HSE06 run on trigonal IrZr6Sb2 [P31m, #157], neutral Zr vacancy (V_Zr) (13-fold site), 27-atom cell, from the pure elements (remark: doubtful: it includes the strain energy of another functional's geometry) finished: E_form = 3.12 eV
HSE06 run on Rb2Ag2CdHgSe4 [C222] finished: average volume per atom = 28.3 Å3/atom
HSE06 run on orthorhombic Cr3CN [Cmcm, #63] finished: DOS within ~0.4 eV of EF = 0.591 states/eV per atom
PBEsol run on Ti4Nb3Pt2, (10-10) film, about 8 Å thick (on the ordered crystal's own axes) finished: a-axis length = 4.423 Å, cell parameter along the b axis = 8.398 Å, average nearest-neighbour interatomic distance = 2.599 Å, separation of the outermost nuclei along the surface normal = 6.217 Å
WC run on Cu2InGaSe2Te2 [C2], As substituting for Te, 25% As finished: calculated energy gap between occupied and unoccupied states = 0.000 eV
SOGGA11 run on tetragonal Pd3CaSr2Sb4 [P-4m2, #115], neutral Sr vacancy (V_Sr), 30-atom cell finished: DOS within ~0.4 eV of EF = 0.429 states/eV per atom
PBEsol run on cubic Ir3Fe [Pm-3m, #221] (remark: doubtful) finished: a-axis length = 3.743 Å [experimental value: a = 3.792 Å (chengdeite)]
r2SCAN+SOC run on orthorhombic Zn3Sr(100) slab [Pmmn, #59], 10.7 Å film finished: calculated Eg = 0.00 eV
LDA run on beta-tellurium(VI) oxide, Ru substituting for Te (Ru_Te), 1 in 8 finished: calculated maximum bandgap in the neighbourhood of the Fermi energy = 0.738 eV, calculated energy gap between occupied and unoccupied states = 0.000 eV [experimental value: undoped TeO3 (R-3c): band gap 3.1 eV (reanalysis of a published diffuse reflectance spectrum)]
r2SCAN+rVV10 run on monoclinic Ge3BiGaTe6 [Cm, #8], neutral Te vacancy (V_Te) (site 2 of 6), 33-atom cell finished: average outward breathing displacement of the defect's nearest neighbours = 0.329 Å, maximum host-atom displacement = 0.333 Å
HSE03 run on trigonal VMnRbBr6 [P312, #149], neutral H interstitial defect (H_i), 27-atom cell finished: net spin magnetization integrated over the cell = 22 Bohr magnetons, highest spin moment of any atom = 4.641 Bohr magnetons
PBEsol run on hexagonal MnBa3N3(0001) slab [P6_3/m, #176], 13.6 Å film finished: DOS within ~0.2 eV of EF = 0.498 states/eV per atom, spin polarisation of the electronic states near the Fermi level = 69.34 %, highest spin moment of any atom = 0.815 Bohr magnetons
r2SCAN run on hexagonal SnCu3(10-10) slab [P6_3/mmc, #194], 4.8 Å film (remark: doubtful) finished: DOS within ~0.2 eV of EF = 0.359 states/eV per atom
N12 run on orthorhombic CdBaS2 [Pnma, #62], Tl substituting for Cd (Tl_Cd), 1 in 8 (remark: doubtful) finished: net spin magnetization integrated over the cell = 0.330 Bohr magnetons, highest spin moment of any atom = 0.065 Bohr magnetons
MACE-MPA-0 (machine-learned potential) run on tetragonal Pd3Pt4Ru(100) slab [I4/mmm, #139], 3.9 Å film finished: surface energy γ = 1.81 J m⁻²
HSE06 run on tetragonal Al4CuMo [I4/mmm, #139] finished: DOS within ~0.4 eV of EF = 0.143 states/eV per atom
GW (G₀W₀@r2SCAN) run on LiCNS [Pnma], neutral S vacancy, 32-atom cell finished: calculated maximum bandgap in the neighbourhood of the Fermi energy = 6.377 eV, calculated energy gap between occupied and unoccupied states = 6.377 eV
r2SCAN run on tetragonal Al4RhRu3(100) slab [I4/mmm, #139], 10.5 Å film finished: electron work function = 4.78 eV
GAM run on AlGaSe3, neutral Ga vacancy (V_Ga) in a sheet, 30-atom cell, from the pure elements (remark: doubtful: it includes the strain energy of another functional's geometry) finished: E_form = 1.81 eV
HSE06 run on ilmenite-type ZnTiO3 [R-3], (10-11) surface, 8.4 Å film finished: average nearest-neighbour interatomic distance = 1.849 Å, slab thickness between the outermost nuclei = 7.863 Å, shortest interatomic distance d_min = 1.723 Å
PBEsol run on monoclinic Bi2LaLi2Na [C2/m, #12], neutral Na vacancy (V_Na), 24-atom cell, from the pure elements finished: E_form = 1.02 eV
rev-vdW-DF2 run on hexagonal LiC12 [P6/mmm, #191], two-dimensional (2D) nanosheet, 2 layers finished: DOS within ~0.2 eV of EF = 0.136 states/eV per atom
PBEsol run on NbPtB [Cmcm] finished: DOS within ~0.4 eV of EF = 0.404 states/eV per atom
r2SCAN run on trigonal Ti3HfC2As2 [P3m1, #156], Sc substituting for Ti (Sc_Ti) (site 1 of 3), 1 in 12 finished: substitution energy = 0.17 eV